Calculated properties

* BaScO2I in Cmcm: SevenNet-0 (machine-learned potential) minimum optical phonon frequency ω_min at the Γ point (imaginary modes negative) 44.75 cm^-1
* Cs2NiAuF6 in Fm-3m: BLYP maximum spin magnetic moment on a single atom 1.113 μB
* InGa5Al2N8 in P-42m: DFT (PBEsol) volume 12 Å³/atom
* Cu2InGaS4 in I-4, (001) in-plane biaxial strain of -1.5%: DFT (PBE) unit-cell edge length a 5.389 Å, c-axis length 11.15 Å, density ρ 4.510 g/cm^3, mean nearest-neighbour (NN) spacing 2.337 Å, shortest Cu–neighbor distance in the first coordination shell 2.311 Å, maximum first-shell bond length around copper 2.320 Å
* MnCoAlSi in F-43m, uniaxially strained by +0.75% along [111]: PET-OMat-S (machine-learned potential) (remark: without LO-TO splitting) highest Γ-point phonon frequency 362 cm^-1
* B2 RhAl in Pm-3m, at 5 GPa: DFT (PBE) D(E) averaged from about 0.2 eV below to about 0.2 eV above EF 0.269 states/eV per atom, Fermi-surface average of vF 5.663 10⁵ m/s
* Y3CoB7 in Cmcm: DFT (PBE) unit-cell edge length a 3.402 Å, b 15.73 Å, c-axis length 9.327 Å
* ZrGeO4 (zirconium orthogermanate) in I-4m2: DFT (PBEsol) calculated band gap Eg 2.9 eV
* WC-type molybdenum monocarbide: DFT (r2SCAN) minimum optical phonon frequency ω_min at the Γ point (imaginary modes negative) 513.5 cm^-1
* Mg3SeTe2 in P3m1, -0.5% biaxial strain in the (0001) plane: HSE06@PBE calculated direct band gap 2.655 eV
* Sc2HfSiO7 in Cm: DFT (PBEsol) volume 13 Å³/atom
* TiCo2Al in P4/mmm, (001) in-plane biaxial strain of -1%: SevenNet-l3i5 (machine-learned potential) energy relative to the unstrained structure 1.159 meV per atom, direction-averaged in-plane stress σip (positive for tension) -1.487 GPa
* In2Ga3AlSb6 in Cm: DFT (PBEsol) calculated band gap Eg 0.0 eV
* CsCl-type TiFe, (001) in-plane biaxial strain of +3.6%: DFT (PBEsol) minimum optical phonon frequency ω_min at the Γ point (imaginary modes negative) 218.9 cm^-1
* CoNiSi2 in Pmn2_1, at the lattice parameters of CoNiGe2: r2SCAN+rVV10 D(E) averaged from about 0.2 eV below to about 0.2 eV above EF 0.321 states/eV per atom
* BaPbTi2O6 in P4/mmm: PET-OMAD-S (machine-learned potential) (remark: without LO-TO splitting) highest Γ-point phonon frequency 666 cm^-1
* IrCoSi4 in R-3m, at p = 1.5 GPa: optB88-vdW volume 14 Å³/atom
* Ti2Ta2NbCo5 in P4/mmm: DFT (PBE) D(E) averaged from about 0.2 eV below to about 0.2 eV above EF 1.101 states/eV per atom
* FePt2Ni5 in P4/mmm, (001) in-plane biaxial strain of +1.5%: PET-OMat-S (machine-learned potential) energy relative to the unstrained structure 3.866 meV per atom, direction-averaged in-plane stress σip (positive for tension) 3.293 GPa
* InBSb2 in R3m: r2SCAN+D3(BJ) volume 26 Å³/atom
* NaLiTa2Se6 in R3: DFT (LDA) (remark: without LO-TO splitting) highest Γ-point phonon frequency 299 cm^-1
* paraelectric LN, (11-20) in-plane biaxial strain of -1%: PET-OMAD-S (machine-learned potential) volume 10 Å³/atom [experiment: unstrained LiNbO3 (R-3c): volume 10.29 Å³/atom (diffraction)]
* WMoS2Se2 in P-6m2, -0.5% biaxial strain in the (0001) plane: GFN1-xTB (tight binding) (remark: doubtful: it relaxed to a cell whose proportions differ from the given one's by over 8%) energy relative to the unstrained structure 0.573 meV per atom, direction-averaged in-plane stress σip (positive for tension) -0.995 GPa
* ordered Sn0.4Ge0.6 in Cm: GFN1-xTB (tight binding) bulk modulus K 67 GPa
* ordered Si0.5Sn0.5 in Pm-3m: GFN1-xTB (tight binding) volume 17 Å³/atom
* CSi7 in P-43m: DFT (PBE) (remark: doubtful) D(E) averaged from about 0.2 eV below to about 0.2 eV above EF 0.048 states/eV per atom
* HfO2 (hafnium dioxide) in P4_2/nmc, at p = 4 GPa: PBE0@PBE calculated band gap Eg 7.2 eV [experiment: HfO2 (phase not stated) at ambient pressure: band gap 5.78 eV]
* ordered Mg0.5Zn0.5O in C2/m, uniaxially strained by +1% along [010]: DFT (r2SCAN) minimum optical phonon frequency ω_min at the Γ point (imaginary modes negative) 126.6 cm^-1, ε∞ (isotropic average) 3.833, orientationally averaged refractive index in the long-wavelength limit 1.958
* ScBi2FeO6 in R3: PET-OMat-S (machine-learned potential) volume 13 Å³/atom
* Sb3GaAs4 in R3m, at the lattice parameters of In3GaAs4: DFT (PBE) D(E) averaged from about 0.2 eV below to about 0.2 eV above EF 0.432 states/eV per atom
* SrAl2TiO6 in P4/mmm: DFT (PBEsol) E_form -2.7 eV per atom
* Ta2NbCo9 in P4/mmm, uniaxially strained by -1.5% along [110]: DFT (PBE) volume 12 Å³/atom